Simulation summary

| crystal | symmetry | system | theory | result | experimental value |
|---|---|---|---|---|---|
| Sc$_2$GaAlSe$_6$ | R3 | - | DFT-PBEsol | electron effective mass 0.52 m_e | - |
| LiZr2S4 | C2/m | -3.6% biaxial strain in the (100) plane | DFT-PBE | calculated band gap 0.00 eV | - |
| CsCl-type PtMn | - | pressure: 10 GPa | LAK | density of states within about 0.2 eV of the Fermi level 0.484 states/eV per atom; spin polarisation near the Fermi level -47.40 %; largest spin moment on one atom 4.047 μB | PtMn (tetragonal, P4/mmm) at ambient pressure: ordered moment 4.3 μB (for Mn, 290 K) |
| GaAl$_2$PAs$_2$ | Cm | cell parameters taken from InAl$_2$PAs$_2$ | DFT-PBEsol | mean distance to the nearest neighbour 2.454 Å; mean distance from the Ga site to its 4 nearest neighbours 2.486 Å | - |
| As | Cmce | at 2 GPa | PBE+D3(BJ) | lattice constant a 3.737 Å; lattice constant b 10.65 Å; lattice constant c 4.147 Å; density 6.030 g/cm³; mean distance to the nearest neighbour 2.484 Å; shortest distance from As to its first shell of neighbours 2.484 Å | As (arsenolamprite, Cmce) at ambient pressure: density 5.577 g/cm³ (X-ray density); As (orthorhombic black-phosphorus type, Cmce): a = 3.64, b = 11.09, c = 4.46 Å (X-ray diffraction, on the paper's own axes) |
| HfTiN$_2$ | Pmmn | -0.75% isotropic strain within the (001) plane | DFT-PBE | lattice constant a 3.102 Å; lattice constant b 4.381 Å; lattice constant c 6.257 Å; density 9.936 g/cm³; mean distance to the nearest neighbour 2.161 Å; shortest distance from Hf to its first shell of neighbours 2.188 Å | - |
| L12 Ni$_3$Fe | Pm$\bar{3}$m | +3% isotropic strain within the (001) plane | DFT-PBEsol | density of states within about 0.2 eV of the Fermi level 0.782 states/eV per atom; spin polarisation near the Fermi level -60.20 %; largest spin moment on one atom 2.862 μB; energy relative to the unstrained cell 14.60 meV/atom; mean in-plane stress, positive in tension 6.866 GPa | unstrained Ni3Fe (Pm-3m): ordered moment 2.97 μB (for Fe, neutron diffraction) |
| CuAlCr4S8 | F-43m | at 12 GPa | SCAN | magnetic moment 0.86 μB/atom | - |